Relaxed structures from a DFT study of Si on O's site in La2O3 (Ia-3)

They can include metastable forms and reference structures, such as a clean host or a free molecule. Learned potentials proposed many of the starting structures, and made any amorphous part.

A periodic cell (La64O95Si, charge +1, atomic moments summing to 0.5 μB), relaxed in r2SCAN:
160
Lattice="-11.3787 -11.3787 0 -11.3787 0 -11.3787 0 -11.3787 -11.3787" pbc="T T T"
O -12.922 -12.872 -21.654
O -15.901 -15.495 -21.318
O -18.513 -18.226 -21.215
La -13.978 -11.435 -20.017
La -14.555 -17.071 -19.905
La -17.074 -14.233 -19.611
La -11.388 -8.546 -19.554
O -18.511 -15.895 -18.655
O -15.641 -12.573 -18.659
O -9.906 -10.242 -18.594
O -18.193 -21.178 -18.536
O -15.918 -18.654 -18.52
O -12.574 -12.996 -18.544
O -21 -18.452 -18.365
O -13.189 -10.024 -18.425
O -15.483 -15.612 -18.239
La -19.792 -20.139 -17.184
La -11.501 -11.457 -17.196
La -14.233 -19.588 -17.055
La -17.053 -17.051 -17.063
La -11.389 -17.053 -17.056
La -19.881 -14.549 -17.066
La -14.27 -13.911 -17.065
La -5.701 -11.405 -17.042
Si -11.333 -8.605 -16.216
O -15.519 -21.304 -15.901
O -18.62 -18.519 -15.926
O -12.975 -15.596 -15.903
O -9.826 -12.732 -15.908
O -15.487 -9.924 -15.913
O -12.543 -18.641 -15.607
O -18.22 -15.484 -15.594
O -15.916 -12.96 -15.595
O -15.607 -18.236 -15.468
O -21.276 -15.926 -15.506
O -9.92 -15.861 -15.47
O -12.865 -12.538 -15.52
O -7.259 -10.186 -15.506
O -12.38 -7.455 -15.448
La -11.401 -14.203 -14.551
La -17.08 -19.912 -14.549
La -19.588 -17.077 -14.218
La -13.898 -17.064 -14.217
La -14.538 -11.368 -14.218
La -8.837 -11.421 -14.172
La -3.17 -11.381 -14.22
La -13.88 -5.696 -14.199
La -11.377 -19.909 -13.909
La -17.069 -14.221 -13.886
La -5.679 -14.235 -13.896
La -11.395 -8.497 -13.382
O -12.842 -21.593 -12.983
O -9.915 -18.224 -12.976
O -15.607 -15.905 -12.951
O -7.18 -12.532 -13.011
O -18.528 -12.54 -12.95
O -4.543 -9.804 -12.859
O -12.546 -15.462 -12.844
O -21.583 -12.981 -12.845
O -10.209 -12.963 -12.835
O -12.869 -10.271 -12.833
O -15.916 -9.796 -12.83
O -6.84 -7.272 -12.829
O -9.882 -6.775 -12.82
O -12.529 -4.112 -12.838
O -12.968 -18.527 -12.55
O -18.656 -15.608 -12.535
O -7.254 -15.609 -12.531
O -15.477 -12.836 -12.537
O -4.118 -12.845 -12.529
O -9.751 -9.944 -12.489
O -13.025 -7.098 -12.408
La -8.544 -19.591 -11.39
La -17.056 -17.054 -11.371
La -11.388 -17.077 -11.384
La -14.23 -14.553 -11.373
La -19.903 -13.893 -11.374
La -8.535 -13.915 -11.374
La -17.077 -11.39 -11.375
La -5.705 -11.368 -11.395
La -2.842 -8.856 -11.397
La -17.044 -5.712 -11.404
La -14.216 -3.174 -11.386
La -11.39 -11.447 -11.3
La -14.28 -8.902 -11.301
La -8.473 -8.172 -11.305
La -11.362 -5.612 -11.288
O -9.821 -15.588 -10.256
O -12.971 -12.856 -10.18
O -18.66 -9.919 -10.213
O -7.264 -9.911 -10.203
O -15.501 -7.168 -10.191
O -4.1 -7.151 -10.214
O -9.775 -4.207 -10.165
O -1.159 -9.792 -9.951
O -10.229 -18.66 -9.933
O -15.912 -15.479 -9.905
O -18.226 -12.966 -9.903
O -6.856 -12.964 -9.939
O -12.532 -9.809 -9.884
O -10.216 -7.268 -9.881
O -12.85 -15.916 -9.794
O -9.915 -12.572 -9.765
O -15.618 -10.232 -9.761
O -4.26 -10.219 -9.847
O -7.137 -6.84 -9.759
O -12.839 -4.498 -9.755
O -9.908 -1.144 -9.784
La -17.079 -8.525 -8.865
La -5.673 -8.542 -8.855
La -11.361 -2.828 -8.855
La -11.393 -14.246 -8.85
La -8.813 -17.034 -8.608
La -19.582 -11.388 -8.533
La -13.904 -11.393 -8.488
La -8.201 -11.38 -8.528
La -8.85 -5.682 -8.48
La -3.17 -5.688 -8.531
La -11.378 -8.535 -8.182
La -5.687 -2.845 -8.185
O -9.911 -10.225 -7.267
O -12.849 -6.848 -7.261
O -1.455 -6.826 -7.271
O -10.206 -15.472 -7.153
O -15.608 -12.545 -7.234
O -7.149 -4.521 -7.235
O -12.547 -12.981 -7.131
O -6.842 -9.797 -7.149
O -4.523 -7.29 -7.144
O -10.205 -4.08 -7.124
O -7.278 -12.844 -6.86
O -12.968 -9.925 -6.824
O -9.798 -7.143 -6.819
O -4.104 -4.232 -6.842
O -7.273 -1.462 -6.842
La -11.292 -17.03 -5.766
La -2.873 -8.285 -5.758
La -14.218 -13.919 -5.671
La -11.375 -11.387 -5.677
La -5.695 -11.389 -5.692
La -8.527 -8.865 -5.683
La -5.67 -5.685 -5.67
La -8.53 -3.148 -5.668
O -9.788 -12.854 -4.532
O -7.253 -7.147 -4.527
O -1.553 -4.297 -4.538
O -10.215 -9.803 -4.231
O -6.846 -4.098 -4.216
O -4.528 -1.597 -4.213
O -12.838 -12.575 -4.09
O -7.148 -10.216 -4.103
O -4.158 -6.873 -4.116
La -11.355 -14.242 -3.173
La -5.677 -8.535 -3.177
La -8.856 -11.386 -2.85
La -8.207 -5.687 -2.846
O -4.193 -4.545 -1.632
O -6.846 -7.272 -1.479
O -9.786 -9.917 -1.183
La -11.367 -11.367 -0.012

A periodic cell (La64O95Si, charge +3, atomic moments summing to 0.3 μB), relaxed in r2SCAN:
160
Lattice="-11.3787 -11.3787 0 -11.3787 0 -11.3787 0 -11.3787 -11.3787" pbc="T T T"
O -13.011 -12.834 -21.569
O -15.938 -15.497 -21.302
O -18.539 -18.219 -21.193
La -14.574 -17.065 -19.923
La -13.936 -11.363 -19.922
La -17.079 -14.233 -19.592
La -11.388 -8.516 -19.586
O -18.523 -15.901 -18.66
O -18.186 -21.195 -18.565
O -15.623 -12.548 -18.641
O -9.886 -10.18 -18.583
O -15.932 -18.627 -18.538
O -12.562 -12.972 -18.454
O -21.154 -18.508 -18.267
O -15.452 -15.562 -18.222
O -12.926 -9.953 -18.208
La -19.756 -20.082 -17.213
La -11.315 -11.427 -17.243
La -14.255 -19.588 -17.07
La -17.057 -17.032 -17.06
La -19.938 -14.548 -17.072
La -14.303 -13.899 -17.087
O -15.511 -21.294 -15.902
O -18.606 -18.494 -15.942
O -12.971 -15.538 -15.897
O -9.785 -12.823 -15.898
O -15.572 -9.915 -15.941
O -12.57 -18.63 -15.617
O -18.253 -15.475 -15.605
O -15.956 -12.983 -15.614
O -12.546 -7.272 -15.596
O -15.609 -18.218 -15.477
O -9.91 -15.974 -15.514
O -21.313 -15.912 -15.497
O -7.204 -10.171 -15.533
O -12.797 -12.37 -15.158
La -11.377 -14.44 -14.595
La -17.069 -19.888 -14.55
La -8.79 -11.294 -14.268
La -19.599 -17.061 -14.24
La -13.926 -17.092 -14.207
La -14.897 -11.391 -14.211
Si -11.803 -11.361 -14.228
La -3.195 -11.383 -14.228
La -13.931 -5.674 -14.239
La -11.407 -19.916 -13.905
La -17.139 -14.262 -13.862
La -5.722 -14.233 -13.912
La -11.347 -8.349 -13.886
O -10.977 -12.446 -13.215
O -12.794 -10.496 -13.167
O -12.876 -21.596 -12.956
O -9.943 -18.225 -12.964
O -15.598 -15.894 -12.953
O -7.332 -12.557 -12.964
O -18.573 -12.537 -12.953
O -6.853 -7.253 -12.851
O -9.932 -6.773 -12.926
O -12.489 -15.504 -12.847
O -21.641 -12.964 -12.828
O -15.962 -9.782 -12.837
O -4.576 -9.804 -12.842
O -12.586 -4.12 -12.833
O -9.8 -9.854 -12.576
O -12.963 -7.223 -12.567
O -13 -18.536 -12.541
O -18.682 -15.604 -12.529
O -7.3 -15.601 -12.521
O -15.586 -12.856 -12.496
O -4.182 -12.837 -12.544
La -8.562 -19.589 -11.386
La -17.067 -17.055 -11.369
La -11.405 -17.106 -11.36
La -14.211 -14.519 -11.388
La -19.968 -13.898 -11.376
La -5.712 -11.353 -11.385
La -0.032 -11.369 -11.373
La -2.875 -8.864 -11.382
La -14.316 -8.837 -11.367
La -8.526 -8.167 -11.376
La -14.264 -3.158 -11.384
La -8.459 -13.948 -11.301
La -17.151 -11.393 -11.331
La -11.418 -5.671 -11.342
La -11.323 -11.244 -11.128
O -15.478 -7.167 -10.255
O -9.801 -15.591 -10.246
O -12.931 -12.778 -10.205
O -18.696 -9.916 -10.198
O -7.306 -9.921 -10.227
O -4.125 -7.153 -10.212
O -9.847 -4.222 -10.204
O -10.23 -18.654 -9.913
O -15.888 -15.46 -9.931
O -18.279 -12.97 -9.904
O -6.87 -13.015 -9.942
O -9.893 -12.571 -9.865
O -1.199 -9.782 -9.898
O -12.614 -9.719 -9.947
O -10.24 -7.28 -9.914
O -12.854 -15.883 -9.798
O -15.638 -10.199 -9.808
O -4.269 -10.24 -9.799
O -7.162 -6.835 -9.79
O -12.883 -4.519 -9.791
O -9.963 -1.154 -9.755
La -11.406 -14.239 -8.854
La -17.091 -8.517 -8.87
La -5.707 -8.521 -8.861
La -11.414 -2.855 -8.861
La -8.858 -17.052 -8.554
La -19.596 -11.398 -8.53
La -13.953 -11.378 -8.511
La -8.217 -11.362 -8.53
La -8.881 -5.685 -8.537
La -3.179 -5.69 -8.534
La -11.414 -8.507 -8.197
La -5.697 -2.86 -8.215
O -15.626 -12.545 -7.277
O -9.959 -10.234 -7.33
O -1.47 -6.87 -7.275
O -12.873 -6.839 -7.283
O -7.167 -4.533 -7.278
O -10.23 -15.482 -7.169
O -12.57 -12.966 -7.163
O -6.895 -9.798 -7.169
O -4.528 -7.294 -7.152
O -10.239 -4.096 -7.15
O -7.301 -12.84 -6.887
O -13 -9.913 -6.867
O -9.835 -7.153 -6.857
O -4.122 -4.237 -6.858
O -7.287 -1.471 -6.848
La -11.383 -17.067 -5.697
La -14.239 -13.91 -5.687
La -11.412 -11.388 -5.693
La -5.765 -11.369 -5.73
La -8.58 -8.866 -5.697
La -2.852 -8.225 -5.683
La -11.404 -5.715 -5.734
La -5.694 -5.698 -5.706
La -8.522 -3.184 -5.704
La -5.694 -0.018 -5.699
O -9.825 -12.846 -4.535
O -7.303 -7.163 -4.547
O -1.606 -4.24 -4.531
O -10.255 -9.792 -4.245
O -6.862 -4.123 -4.224
O -4.562 -1.594 -4.224
O -12.869 -12.55 -4.108
O -7.191 -10.224 -4.121
O -4.24 -6.859 -4.117
La -11.402 -14.232 -3.17
La -5.751 -8.504 -3.21
La -8.9 -11.383 -2.845
La -8.214 -5.719 -2.849
O -4.262 -4.519 -1.608
O -6.873 -7.272 -1.476
O -9.831 -9.914 -1.164
La -5.708 -5.694 -0.019

A periodic cell (La64O95Si, charge +6), relaxed in r2SCAN:
160
Lattice="-11.3787 -11.3787 0 -11.3787 0 -11.3787 0 -11.3787 -11.3787" pbc="T T T"
O -13 -12.839 -21.569
O -15.918 -15.498 -21.287
O -18.534 -18.22 -21.172
La -14.564 -17.068 -19.905
La -13.953 -11.378 -19.945
La -17.088 -14.241 -19.586
La -11.398 -8.513 -19.594
O -18.526 -15.911 -18.639
O -15.623 -12.566 -18.64
O -18.235 -21.102 -18.528
O -15.926 -18.628 -18.523
O -12.581 -13.009 -18.486
O -9.886 -10.183 -18.525
O -21.183 -18.519 -18.207
O -15.465 -15.585 -18.207
O -12.919 -9.978 -18.203
La -11.343 -11.479 -17.315
La -19.792 -20.118 -17.182
La -14.241 -19.571 -17.054
La -17.069 -17.047 -17.055
La -14.325 -13.943 -17.122
La -19.915 -14.538 -17.05
O -9.779 -12.963 -15.985
O -15.516 -21.272 -15.892
O -18.647 -18.503 -15.905
O -12.928 -15.493 -15.866
O -15.527 -9.92 -15.921
O -12.54 -7.223 -15.66
O -12.566 -18.606 -15.605
O -18.231 -15.463 -15.583
O -15.87 -12.95 -15.588
O -15.611 -18.205 -15.452
O -9.908 -15.984 -15.503
O -21.323 -15.939 -15.472
O -7.233 -10.146 -15.537
O -12.564 -12.202 -15.102
O -10.649 -10.308 -15.009
La -11.332 -14.46 -14.585
La -8.539 -11.686 -14.573
La -17.045 -19.871 -14.53
La -13.982 -5.606 -14.255
La -13.913 -17.085 -14.204
La -19.567 -17.014 -14.223
La -14.802 -11.367 -14.212
La -3.186 -11.374 -14.216
Si -11.615 -11.304 -14.127
La -11.469 -8.161 -13.987
La -11.396 -19.914 -13.903
La -5.668 -14.273 -13.912
La -17.102 -14.221 -13.861
O -10.654 -12.253 -13.194
O -12.542 -10.375 -13.147
O -7.272 -12.609 -12.954
O -9.888 -6.924 -12.958
O -12.871 -21.582 -12.947
O -9.93 -18.228 -12.949
O -15.574 -15.871 -12.939
O -18.538 -12.521 -12.942
O -12.453 -15.453 -12.823
O -21.615 -12.96 -12.816
O -15.869 -9.787 -12.837
O -4.578 -9.804 -12.833
O -6.832 -7.227 -12.828
O -12.572 -4.132 -12.832
O -12.988 -7.191 -12.606
O -12.995 -18.512 -12.535
O -18.649 -15.579 -12.524
O -7.288 -15.611 -12.52
O -15.512 -12.822 -12.506
O -4.161 -12.846 -12.541
La -8.554 -19.6 -11.378
La -11.381 -17.11 -11.352
La -5.714 -17.077 -11.373
La -17.026 -17.023 -11.378
La -14.219 -14.538 -11.378
La -19.936 -13.877 -11.369
La -5.688 -11.372 -11.386
La -0.022 -11.363 -11.378
La -2.86 -8.852 -11.381
La -14.247 -3.158 -11.367
La -8.443 -13.986 -11.27
La -17.121 -11.38 -11.331
La -14.321 -8.804 -11.326
La -8.421 -8.063 -11.297
La -11.409 -5.643 -11.336
La -11.426 -11.36 -10.967
O -7.41 -9.952 -10.321
O -9.787 -15.604 -10.206
O -12.932 -12.765 -10.2
O -18.671 -9.92 -10.189
O -15.471 -7.158 -10.234
O -4.133 -7.148 -10.206
O -9.834 -4.234 -10.236
O -10.22 -18.662 -9.894
O -15.885 -15.451 -9.926
O -6.874 -13.019 -9.931
O -18.25 -12.946 -9.884
O -1.207 -9.79 -9.889
O -12.591 -9.723 -9.922
O -10.217 -7.294 -9.934
O -12.847 -15.88 -9.784
O -9.912 -12.597 -9.825
O -15.614 -10.184 -9.789
O -4.293 -10.233 -9.79
O -7.176 -6.856 -9.829
O -12.857 -4.549 -9.805
O -9.946 -1.141 -9.729
La -17.087 -8.504 -8.866
La -5.677 -8.526 -8.851
La -11.4 -2.861 -8.886
La -11.398 -14.287 -8.798
La -8.846 -17.073 -8.532
La -19.583 -11.391 -8.534
La -8.208 -11.378 -8.501
La -8.893 -5.681 -8.533
La -3.179 -5.686 -8.537
La -13.969 -11.348 -8.442
La -11.391 -8.505 -8.165
La -5.686 -2.86 -8.213
O -15.63 -12.526 -7.277
O -9.948 -10.241 -7.329
O -1.476 -6.874 -7.289
O -12.86 -6.839 -7.271
O -7.145 -4.559 -7.325
O -10.208 -15.471 -7.151
O -12.579 -12.963 -7.159
O -6.872 -9.809 -7.188
O -4.535 -7.311 -7.167
O -10.231 -4.126 -7.183
O -7.288 -12.842 -6.857
O -9.82 -7.15 -6.855
O -4.114 -4.233 -6.852
O -12.995 -9.906 -6.845
O -7.277 -1.444 -6.8
La -8.493 -3.27 -5.763
La -11.41 -16.987 -5.743
La -14.243 -13.892 -5.674
La -17.005 -11.355 -5.741
La -11.395 -11.389 -5.675
La -5.742 -11.37 -5.716
La -8.557 -8.866 -5.686
La -2.879 -8.229 -5.723
La -11.397 -5.724 -5.729
La -5.689 -5.71 -5.709
O -9.818 -12.85 -4.519
O -7.277 -7.173 -4.539
O -1.621 -4.209 -4.525
O -10.236 -9.787 -4.243
O -6.849 -4.128 -4.229
O -4.593 -1.552 -4.228
O -12.869 -12.54 -4.101
O -7.166 -10.223 -4.121
O -4.226 -6.86 -4.139
La -11.394 -14.209 -3.154
La -5.728 -8.514 -3.196
La -8.884 -11.374 -2.839
La -8.199 -5.74 -2.842
O -4.252 -4.526 -1.589
O -6.853 -7.287 -1.463
O -9.824 -9.911 -1.161

A periodic cell (La64O95Si, charge +5, atomic moments summing to 0.3 μB), relaxed in r2SCAN:
160
Lattice="-11.3787 -11.3787 0 -11.3787 0 -11.3787 0 -11.3787 -11.3787" pbc="T T T"
O -13.01 -12.849 -21.582
O -15.938 -15.508 -21.299
O -18.54 -18.229 -21.183
La -13.96 -11.39 -19.95
La -14.577 -17.073 -19.918
La -17.095 -14.247 -19.594
La -11.405 -8.527 -19.598
O -18.534 -15.919 -18.651
O -15.637 -12.571 -18.647
O -18.238 -21.12 -18.538
O -15.938 -18.635 -18.532
O -12.601 -13.032 -18.494
O -9.89 -10.191 -18.549
O -21.181 -18.531 -18.223
O -15.475 -15.589 -18.215
O -12.924 -9.993 -18.221
La -11.332 -11.506 -17.331
La -19.797 -20.137 -17.195
La -14.259 -19.588 -17.065
La -17.078 -17.054 -17.059
La -19.93 -14.547 -17.064
La -14.334 -13.938 -17.114
O -15.537 -21.29 -15.905
O -18.657 -18.517 -15.925
O -12.951 -15.518 -15.885
O -9.773 -12.936 -15.944
O -15.555 -9.924 -15.94
O -12.581 -18.624 -15.619
O -18.244 -15.473 -15.597
O -15.92 -12.969 -15.603
O -7.254 -10.176 -15.563
O -12.501 -7.254 -15.633
O -15.628 -18.224 -15.46
O -9.914 -15.998 -15.514
O -21.324 -15.933 -15.492
O -12.677 -12.268 -15.167
O -10.823 -10.351 -15.107
La -11.349 -14.47 -14.604
La -17.076 -19.89 -14.539
La -8.628 -11.56 -14.437
La -13.964 -5.641 -14.252
La -13.927 -17.096 -14.213
La -19.581 -17.028 -14.229
La -14.865 -11.38 -14.224
La -3.2 -11.385 -14.229
Si -11.744 -11.348 -14.188
La -11.408 -19.921 -13.909
La -5.69 -14.276 -13.924
La -17.119 -14.246 -13.863
La -11.422 -8.219 -13.934
O -10.813 -12.323 -13.253
O -12.663 -10.42 -13.199
O -12.881 -21.595 -12.961
O -9.941 -18.236 -12.955
O -7.287 -12.637 -12.967
O -18.554 -12.533 -12.951
O -15.585 -15.887 -12.949
O -9.906 -6.835 -12.944
O -12.463 -15.479 -12.838
O -21.631 -12.972 -12.825
O -15.914 -9.79 -12.84
O -4.589 -9.81 -12.848
O -6.843 -7.231 -12.838
O -12.585 -4.135 -12.838
O -4.177 -12.849 -12.551
O -12.978 -7.218 -12.592
O -13.003 -18.526 -12.546
O -18.665 -15.59 -12.528
O -7.294 -15.628 -12.522
O -15.542 -12.841 -12.507
La -8.563 -19.606 -11.385
La -11.399 -17.121 -11.355
La -17.042 -17.042 -11.374
La -14.221 -14.545 -11.389
La -19.953 -13.891 -11.377
La -5.712 -11.362 -11.394
La -0.036 -11.374 -11.383
La -2.872 -8.863 -11.392
La -14.266 -3.167 -11.38
La -8.438 -13.996 -11.271
La -17.137 -11.395 -11.333
La -14.328 -8.825 -11.342
La -8.45 -8.103 -11.325
La -11.41 -5.653 -11.339
La -11.412 -11.353 -11.039
O -9.795 -15.614 -10.219
O -12.939 -12.783 -10.211
O -18.684 -9.927 -10.196
O -7.329 -9.91 -10.245
O -15.478 -7.174 -10.243
O -4.128 -7.157 -10.211
O -9.841 -4.234 -10.227
O -10.228 -18.671 -9.901
O -15.886 -15.462 -9.932
O -18.269 -12.961 -9.899
O -6.877 -13.015 -9.937
O -9.916 -12.599 -9.855
O -1.211 -9.796 -9.901
O -12.605 -9.744 -9.945
O -10.222 -7.291 -9.933
O -12.852 -15.891 -9.792
O -15.629 -10.195 -9.798
O -4.282 -10.248 -9.809
O -7.166 -6.851 -9.813
O -12.875 -4.546 -9.804
O -9.961 -1.149 -9.738
La -17.095 -8.515 -8.87
La -5.69 -8.537 -8.857
La -11.413 -2.874 -8.885
La -11.406 -14.278 -8.823
La -8.856 -17.081 -8.541
La -19.593 -11.402 -8.545
La -13.97 -11.37 -8.472
La -8.22 -11.365 -8.524
La -8.887 -5.69 -8.537
La -3.179 -5.699 -8.539
La -11.406 -8.515 -8.192
La -5.696 -2.87 -8.223
O -15.637 -12.539 -7.281
O -9.963 -10.243 -7.335
O -12.874 -6.85 -7.285
O -1.476 -6.886 -7.286
O -7.152 -4.558 -7.309
O -10.221 -15.484 -7.166
O -12.583 -12.973 -7.166
O -6.891 -9.81 -7.177
O -4.517 -7.319 -7.157
O -10.234 -4.118 -7.173
O -7.308 -12.846 -6.882
O -13.008 -9.918 -6.861
O -9.835 -7.16 -6.865
O -4.121 -4.243 -6.862
O -7.287 -1.463 -6.84
La -11.409 -17.013 -5.738
La -14.249 -13.909 -5.684
La -17.043 -11.388 -5.731
La -11.408 -11.394 -5.685
La -5.766 -11.377 -5.731
La -8.574 -8.871 -5.696
La -2.859 -8.242 -5.709
La -11.406 -5.73 -5.742
La -5.689 -5.72 -5.717
La -8.5 -3.246 -5.738
O -9.827 -12.855 -4.529
O -7.29 -7.179 -4.548
O -1.624 -4.231 -4.532
O -10.251 -9.796 -4.248
O -6.852 -4.15 -4.232
O -4.59 -1.577 -4.238
O -12.877 -12.553 -4.11
O -7.182 -10.23 -4.122
O -4.221 -6.873 -4.137
La -11.403 -14.224 -3.165
La -5.743 -8.514 -3.21
La -8.896 -11.384 -2.845
La -8.21 -5.745 -2.849
O -4.256 -4.541 -1.604
O -6.867 -7.295 -1.472
O -9.835 -9.92 -1.166
La -5.713 -5.71 -0.011

A periodic cell (La32O47Si, charge +4), relaxed in r2SCAN with forces of up to 0.16 eV/Å left:
80
Lattice="0 0 -11.3787 0 11.3787 0 11.3787 0 0" pbc="T T T"
La 2.908 3.182 -11.35
La 8.488 2.476 -11.348
La 0.005 5.729 -11.324
La 0.026 11.324 -11.333
O 4.136 1.461 -10.251
O 7.262 4.199 -10.248
O 1.648 7.139 -10.192
O 9.763 9.904 -10.211
O 6.84 7.269 -9.961
O 4.553 9.774 -9.95
O 7.161 1.11 -9.807
O 10.172 1.526 -9.765
O 1.231 4.129 -9.768
O 4.236 4.559 -9.812
O 9.932 6.872 -9.787
O 1.464 10.181 -9.78
La 5.699 2.841 -8.909
La 0.011 8.515 -8.886
La 8.182 5.693 -8.578
La 2.61 5.781 -8.62
La 8.786 11.252 -8.64
La 3.214 11.354 -8.579
La 0.008 2.837 -8.287
La 5.703 8.52 -8.238
O 1.554 1.154 -7.268
O 9.867 4.499 -7.345
O 4.234 6.841 -7.269
O 7.161 10.211 -7.269
O 4.643 1.536 -7.188
O 6.769 4.128 -7.176
O 1.186 7.228 -7.18
O 10.208 9.81 -7.191
O 7.3 7.159 -6.866
O 4.102 9.889 -6.871
O 10.393 1.888 -6.115
O 1.019 3.78 -6.122
La 3.111 2.493 -5.772
La 11.234 5.913 -5.777
La 0.134 11.108 -5.801
La 8.33 3.207 -5.726
La 5.713 5.754 -5.68
La 2.886 8.192 -5.679
La 8.505 8.856 -5.678
La 5.688 11.29 -5.679
Si 0.072 2.782 -5.141
O 7.244 1.448 -4.593
O 4.144 4.234 -4.589
O 9.733 7.12 -4.472
O 1.656 9.954 -4.473
O 10.436 3.86 -4.328
O 1.397 6.861 -4.16
O 4.508 7.273 -4.225
O 6.883 9.778 -4.224
O 9.993 10.197 -4.159
O 4.124 1.188 -4.129
O 7.23 4.493 -4.11
La 5.693 2.836 -3.148
La 0.008 8.524 -3.112
La 8.256 0.007 -2.874
La 3.131 5.674 -2.87
La 8.855 5.691 -2.77
La 2.592 11.302 -2.741
La 5.71 8.51 -2.533
La 11.367 2.857 -2.172
O 7.189 6.824 -1.629
O 4.235 10.202 -1.616
O 9.93 1.133 -1.478
O 6.873 1.576 -1.494
O 4.511 4.091 -1.498
O 1.465 4.54 -1.472
O 10.228 7.248 -1.436
O 1.182 9.787 -1.427
O 1.597 1.448 -1.158
O 4.101 7.125 -1.204
O 7.306 9.919 -1.209
O 9.805 4.219 -1.094
La 5.696 5.684 -0.044
La 8.509 8.206 -0.014
La 2.893 8.827 -0.004
La 5.715 11.352 -0.03

A periodic cell (La64O95Si, charge +4), relaxed in r2SCAN:
160
Lattice="-11.3787 -11.3787 0 -11.3787 0 -11.3787 0 -11.3787 -11.3787" pbc="T T T"
La -11.361 -11.378 -22.735
O -13.017 -12.833 -21.582
O -15.914 -15.49 -21.277
O -18.515 -18.207 -21.148
La -13.999 -11.492 -20.023
La -14.544 -17.071 -19.872
La -17.07 -14.224 -19.569
La -11.39 -8.526 -19.645
O -18.532 -15.914 -18.643
O -12.576 -12.874 -18.56
O -15.608 -12.532 -18.644
O -9.847 -10.202 -18.635
O -18.135 -21.196 -18.534
O -15.912 -18.643 -18.496
O -15.475 -15.587 -18.206
O -12.376 -9.47 -17.465
O -10.372 -7.589 -17.479
La -11.259 -11.636 -17.159
La -8.288 -8.891 -17.112
La -14.225 -19.593 -17.032
La -11.389 -17.066 -17.022
La -17.027 -17.04 -17.033
La -19.912 -14.546 -17.038
La -14.239 -13.9 -17.036
Si -11.321 -8.578 -16.5
O -18.644 -18.523 -15.964
O -15.494 -9.908 -15.967
O -15.521 -21.305 -15.858
O -12.972 -15.587 -15.859
O -9.732 -12.779 -15.837
O -12.334 -7.501 -15.683
O -12.548 -18.646 -15.559
O -18.263 -15.478 -15.591
O -15.881 -12.961 -15.594
O -21.373 -15.909 -15.525
O -12.771 -12.528 -15.529
O -7.265 -10.189 -15.486
O -15.612 -18.233 -15.435
O -9.919 -15.882 -15.429
La -17.054 -19.893 -14.51
La -11.383 -14.245 -14.49
La -19.626 -17.067 -14.237
La -13.9 -17.072 -14.187
La -14.521 -11.364 -14.238
La -3.169 -11.375 -14.179
La -8.795 -11.454 -14.095
La -13.919 -5.659 -14.122
La -11.382 -19.912 -13.858
La -17.073 -14.216 -13.889
La -5.677 -14.239 -13.862
La -11.401 -8.511 -13.533
O -7.156 -12.537 -12.953
O -12.849 -21.587 -12.886
O -9.918 -18.235 -12.885
O -15.613 -15.892 -12.949
O -18.532 -12.543 -12.944
O -12.839 -10.248 -12.879
O -15.888 -9.806 -12.853
O -6.879 -7.253 -12.853
O -9.925 -6.811 -12.873
O -12.521 -15.489 -12.797
O -21.622 -12.953 -12.794
O -10.184 -12.968 -12.797
O -4.544 -9.777 -12.81
O -12.561 -4.112 -12.803
O -18.689 -15.608 -12.559
O -15.455 -12.826 -12.56
O -9.779 -9.919 -12.55
O -12.958 -18.531 -12.473
O -7.248 -15.612 -12.497
O -4.121 -12.842 -12.5
O -12.979 -7.144 -12.486
La -11.403 -17.065 -11.356
La -17.091 -17.045 -11.388
La -14.239 -14.539 -11.367
La -19.902 -13.898 -11.367
La -17.055 -11.391 -11.386
La -2.878 -8.846 -11.355
La -17.05 -5.709 -11.355
La -8.51 -19.597 -11.347
La -8.508 -13.908 -11.337
La -11.383 -11.42 -11.299
La -5.7 -11.37 -11.349
La -14.256 -8.904 -11.313
La -8.509 -8.169 -11.323
La -11.37 -5.638 -11.291
La -14.244 -3.178 -11.348
O -9.746 -15.616 -10.201
O -12.955 -12.85 -10.177
O -18.621 -9.907 -10.208
O -7.293 -9.912 -10.204
O -15.469 -7.161 -10.19
O -4.149 -7.158 -10.217
O -9.798 -4.209 -10.164
O -15.929 -15.468 -9.917
O -18.22 -12.968 -9.91
O -6.845 -12.961 -9.896
O -12.527 -9.81 -9.881
O -10.228 -7.263 -9.88
O -12.843 -15.905 -9.774
O -9.917 -12.571 -9.756
O -15.589 -10.238 -9.776
O -4.251 -10.236 -9.773
O -7.176 -6.829 -9.779
O -9.926 -1.151 -9.762
O -10.161 -18.629 -9.746
O -1.229 -9.82 -9.745
O -12.842 -4.498 -9.749
La -17.02 -8.533 -8.858
La -5.742 -8.526 -8.855
La -11.406 -14.217 -8.848
La -11.358 -2.853 -8.849
La -8.775 -16.954 -8.63
La -19.549 -11.394 -8.552
La -3.218 -5.672 -8.559
La -13.892 -11.383 -8.487
La -8.219 -11.373 -8.498
La -8.869 -5.686 -8.482
La -11.382 -8.531 -8.164
La -5.692 -2.844 -8.19
O -1.525 -6.869 -7.322
O -10.191 -15.574 -7.179
O -15.607 -12.543 -7.224
O -9.919 -10.216 -7.233
O -4.618 -7.246 -7.15
O -12.846 -6.847 -7.226
O -7.159 -4.519 -7.224
O -12.528 -13.016 -7.105
O -6.856 -9.799 -7.125
O -10.239 -4.044 -7.097
O -7.285 -12.856 -6.832
O -12.973 -9.93 -6.811
O -9.796 -7.132 -6.806
O -4.103 -4.226 -6.827
O -7.282 -1.461 -6.826
La -11.527 -16.83 -5.756
La -14.252 -13.883 -5.653
La -11.376 -11.376 -5.651
La -5.733 -11.393 -5.662
La -8.542 -8.852 -5.657
La -3.058 -8.142 -5.695
La -5.722 -5.643 -5.653
La -5.662 -0.051 -5.655
La -8.511 -3.182 -5.649
O -9.797 -12.854 -4.485
O -7.26 -7.139 -4.478
O -1.658 -4.259 -4.458
O -10.219 -9.797 -4.183
O -6.851 -4.098 -4.179
O -4.54 -1.588 -4.181
O -12.849 -12.55 -4.058
O -7.156 -10.215 -4.066
O -4.159 -6.861 -4.092
La -11.385 -14.196 -3.116
La -5.717 -8.548 -3.135
La -8.869 -11.372 -2.812
La -8.217 -5.692 -2.795
O -4.203 -4.556 -1.579
O -6.849 -7.295 -1.428
O -9.806 -9.913 -1.095
